Simulation summary

Task: estimate the MACE-MPA-0+D3(BJ) (machine-learned potential) result for SrTiO3 (P4/mbm).
Answer: cell volume per atom 12.0 Å³/atom
Measurements on SrTiO3 (Pm-3m) find a volume of 11.91 Å³/atom (diffraction).

Q: What does DFT-PBE give for half-Heusler MgNiBi?
A: The cell volume per atom is 20.6 Å³/atom.